Computed values

We ran r2SCAN+rVV10 on YAsTe (Pnma) and found that its magnetization M is 0.00 μ_B/atom.
When AuSc₃N (Pm3̄m) is calculated with r2SCAN meta-GGA, the heat of formation is -1.28 eV atom⁻¹.
We ran r2SCAN meta-GGA on the (021) facet of RuLa₃Ge₃ (Cmcm) and found that its surface energy σ is 0.85 J/m^2.
We ran HSE06 hybrid DFT on Ba2PO3N (Pnma) and found that its calculated band-gap energy is 4.94 eV.
We ran r2SCAN+rVV10 on Ru₃Sr₆O₁₄ (P3) and found that its elongation of the equilibrium crystal habit is 1, its flatness of the equilibrium crystal habit is 1, its dominant facet family's share of the equilibrium crystal shape (ECS) area is 52 %, its ⟨γ⟩_Wulff is 0.70 J/m^2, its formation energy E_f of 5 nm NPs is -2.124 eV atom⁻¹ and its equilibrium morphology sphericity is 0.92.
We ran r2SCAN meta-GGA on a neutral Mg vacancy in Mg2IrGa (P63/mmc) (Mg-rich) and found that its E_form is 1.25 eV.
When Ag2Sr3 (R-3) is measured, the volume is 35.54 Å³/atom (diffraction). We ran r2SCAN meta-GGA on Ag₂Sr₃ (R3̄) and found that its volume is 35.8 Å³ per atom.
We ran r2SCAN+rVV10 on Ba7Bi4O (C2/m) and found that its elongation of the equilibrium crystal habit is 1.01, its flatness of the equilibrium crystal habit is 1.03, its dominant facet family's share of the equilibrium crystal shape (ECS) area is 23 %, its ⟨γ⟩_Wulff is 0.49 J/m^2, its formation energy E_f of 5 nm NPs is -1.215 eV atom⁻¹ and its equilibrium morphology sphericity is 0.92.
When CdTl₂Br₂Cl₂ (I4/mmm) is calculated with r2SCAN+rVV10, the magnetization M is 0.00 μ_B/atom.
When the (511̄) facet of Ga₁₅PtGe₄Sb₈Te₄ (Cm) is calculated with r2SCAN+rVV10, the surface energy σ is 0.72 J/m^2.
We ran r2SCAN+rVV10 on Na₂BrCl (R3̄m) and found that its incompressibility is 27 GPa.
Experimentally, Tl2Te3 (C2/c) has a formation enthalpy of -90.2 kJ/mol (at 298 K, by electromotive force measurements). When dithallium tritelluride (Tl₂Te₃) (C2/c) is calculated with r2SCAN meta-GGA, the heat of formation is -0.23 eV atom⁻¹.
We ran r2SCAN+rVV10 on ZnNd₂Sb₄ (P4̄m2) and found that its shear modulus is 32 GPa and its Young's modulus E is 83 GPa.
When a neutral carbon monovacancy (v_C) in GaV₄C₂ (Cmcm) (C-rich chemical potentials) is calculated with r2SCAN meta-GGA, the E_form is 2.15 eV.
When the (100) surface of HfSnSe (P4/nmm) (slab: large) is calculated with r2SCAN meta-GGA, the meta-GGA (r2SCAN) adsorption energy for *H is -0.48 eV.
We ran DFT (PBEsol) on GaV₂Ti (Cmcm) and found that its shear modulus is 54 GPa and its Young's modulus E is 144 GPa.